Calculated properties

formula & space group & case & functional & remark & result & measured \\
\hline
NaH$_{4}$N$_{3}$C$_{3}$O$_{4}$ & P-1 & +2% [001] uniaxial strain & HSE06@PBE & - & computed band gap 6.24 eV & unstrained NaH4N3C3O4 (P-1): optical gap 5.06 eV (powder, UV/Vis absorption edge) \\
Fe2Co2PtNi3 & Pmm2 & -2.4% uniaxial strain along [100], other dimensions held & DFT (PBE) & - & magnetic moment 1.41 μB/atom & - \\
MoReSe$_{4}$ & - & 2D sheet & optB88-vdW & - & density of states within about 0.2 eV of the Fermi energy 0.480 states/eV per atom & - \\
Ag$_{2}$ZnC$_{4}$N$_{4}$S$_{4}$ & C2/c & - & HSE06@PBE & - & computed direct band gap 4.351 eV & - \\
1T-hafnium diselenide & - & - & DFT-LDA & - & cell volume per atom 23.3 Å³ per atom & - \\
Ta$_{4}$Co$_{7}$Ni & C2/m & - & DFT-LDA & doubtful: it includes the strain energy of another functional's geometry & formation energy from the elements -0.30 eV atom⁻¹ & - \\
Zr$_{6}$CN$_{3}$ & R3 & - & MS2 & - & density of states within about 0.2 eV of the Fermi energy 0.609 states/eV per atom & - \\
Pb$_{2}$C & Imma & - & DFT (PBEsol) & - & density ρ 9.850 g/cc; mean nearest-neighbor separation 2.236 Å; cell length a 2.836 Å; unit cell dimension b 13.47 Å; lattice parameter c 7.526 Å; first-shell ⟨d⟩ at the Pb site 2.604 Å & - \\
Cd3SeTe2 & P63mc & - & DFT (PBE) & - & cell volume per atom 34.1 Å³ per atom & - \\
AuPd$_{9}$In$_{2}$ & Cmmm & at a pressure of 6 GPa & optB88-vdW & doubtful & density of states within about 0.4 eV of the Fermi energy 0.731 states/eV per atom & - \\
rhombohedral LaAlO3 & R-3c & - & DFT (PBEsol) & - & static dielectric constant κ 26.7 & static permittivity 23 (perovskite, ceramic, at microwave frequency) \\
Sn3Ge5 & P3m1 & +2.25% uniaxial strain along [11-20], other dimensions held & DFT (PBEsol) & - & mean nearest-neighbor separation 2.585 Å; distance from germanium to the closest atom in its first coordination shell 2.511 Å; longest Ge–X distance (X = first-shell neighbor) 2.657 Å & - \\
CoNi$_{3}$Si$_{8}$ & Pmmm & (001) biaxial strain, ε = +2% & PET-OMAD-S (machine-learned potential) & - & cell volume per atom 13.1 Å³ per atom & - \\
WMoSiN & Pmm2 & +1% [010] uniaxial strain & DFT (PBEsol) & - & density of states within about 0.2 eV of the Fermi energy 0.408 states/eV per atom; average electron speed at the Fermi level 3.794 10⁵ m/s; strain energy E$_{s}$ 0.734 meV atom⁻¹; σ$_{uniaxial}$ (tensile > 0) 2.615 GPa & - \\
CuGaI4 & P2/m & - & PBE+D3(BJ) & - & cell volume per atom 30.4 Å³ per atom & CuGaI4 (I-4): volume 35.91 Å³/atom (diffraction) \\
Ga$_{3}$AlO$_{6}$ & Cm & +0.8% [010] uniaxial strain & DFT (PBE) & - & strain energy E$_{s}$ 0.500 meV atom⁻¹; σ$_{uniaxial}$ (tensile > 0) 2.089 GPa & - \\